trigonal Pd2AuTe6 [P-31m], (0001)-plane biaxial strain: -2.4% | r2SCAN+rVV10 | cell volume per atom 24.4 A^3/atom
V3Al [P63/mmc] | hybrid DFT (HSE06) | cell volume per atom 13.7 A^3/atom
Ni2Co4Pd [R3m] | MACE-MPA-0 (machine-learned potential) | cell volume per atom 11.7 A^3/atom
LuInCl6 [C2/m] | HSE06+D3 | cell volume per atom 29.0 A^3/atom
Ag4AuSnSb2 [P-4m2] | DFT (r2SCAN) | cell volume per atom 20.7 A^3/atom
Cs2AuBi [Cmcm], +1.5% biaxial strain in the (100) plane | MACE-MPA-0 (machine-learned potential) | cell volume per atom 46.7 A^3/atom
Cu2CdSnSeTe3 [Ama2] | DFT (r2SCAN) | cell volume per atom 28.8 A^3/atom
monoclinic TlRbLi2TeSe [Pm], (001)-plane biaxial strain: +1.5% | DFT-PBEsol | cell volume per atom 27.9 A^3/atom
hexagonal CaAgSb [P-6m2] | PET-MAD-S 1.6 (machine-learned potential) | cell volume per atom 26.1 A^3/atom; vs experiment: CaAgSb (Pnma): volume 24.75 Å³/atom (diffraction)
rhombohedral ordered Hg0.4Cd0.6Se [R3m] | DFT-PBEsol | cell volume per atom 28.6 A^3/atom
rhombohedral Ga7PAs6 [R3m] | MACE-MPA-0 (machine-learned potential) | cell volume per atom 23.2 A^3/atom
rhombohedral ordered GaTe0.5S0.5 [R3m], -1% uniaxial deformation along [1-100] | PET-MAD-S 1.6+D3(BJ) (machine-learned potential) | cell volume per atom 25.5 A^3/atom
tetragonal ScCrC2 [P4/nmm] | PET-OMat-S (machine-learned potential) | cell volume per atom 10.5 A^3/atom
orthorhombic titanium orthosilicate (TiSiO4) [Cmmm] | SCAN | cell volume per atom 9.1 A^3/atom
orthorhombic Ag3BiO6 [Cmmm] | DFT-PBEsol | cell volume per atom 13.3 A^3/atom
Ga3Al2N4P [R3m], at 3 GPa | MACE-MPA-0 (machine-learned potential) | cell volume per atom 12.4 A^3/atom